Crystal & Space group & System & measured & Method & Computed energy band gap [eV] \\
\hline
TiNbPb$_2$O$_6$ & P4/mmm & - & - & HSEsol & 0.0 \\
SnSSe & - & 2D slab & - & rev-vdW-DF2 & 0.9 \\
ordered MoSe$_{1.5}$Te$_{0.5}$ & P3m1 & under uniaxial strain of +2.4% in the [11$\bar{2}$0] direction, other dimensions fixed & MoSe1.5Te0.5 (alloy, P63/mmc): optical gap = 1.42 eV (1 layer, photoluminescence peak) & DFT (PBEsol) & 0.5 \\
Ga2PAs & Cmm2 & - & GaP0.5As0.5 (alloy, F-43m): band gap = 2.05 eV & HSE06@PBE & 1.9 \\
rock-salt potassium chloride & - & - & band gap = 8.7 eV (rock salt, mostly low-temperature values) & PBE0 & 7.3 \\
vanadium monocarbide (VC) & P6$_3$/mmc & input structure: wurtzite (B4) & VC (NaCl type, Fm-3m): band gap = 0 eV (a metal, no gap) & DFT-LDA & 0.0 \\
Fe$_5$Mn & P2/m & under biaxial strain of +0.5% in the (010) plane & - & DFT (PBEsol) & 0.0 \\
Hf3Mo3Sn2 & R32 & -2.4% biaxial strain in the (11-20) plane & - & DFT (PBEsol) & 0.0 \\
GeSi7 & Amm2 & - & - & HSE06@PBE & 1.1 \\
Al2CS & P3m1 & - & - & PBE0 & 3.2 \\
WCrN$_2$ & Pmm2 & under uniaxial strain of +2% in the [010] direction, other dimensions fixed & - & r2SCAN meta-GGA & 0.0 \\
LuScO$_3$ & P3m1 & under biaxial strain of +3.6% in the (0001) plane & - & SCAN & 3.9 \\
SnZrS$_4$ & P2/m & external pressure of 1.5 GPa & - & r²SCAN+rVV10 & 0.0 \\
SnCdO$_2$ & P4/mmm & in the CdZnO$_2$ lattice & - & DFT (PBE) & 0.0 \\
PtSn$_3$S$_6$Se$_2$ & Cm & external pressure of 1 GPa & - & GW (G₀W₀@PBE) & 1.3 \\
TaHf$_2$S$_5$Se & Cm & - & - & DFT-LDA & 0.0 \\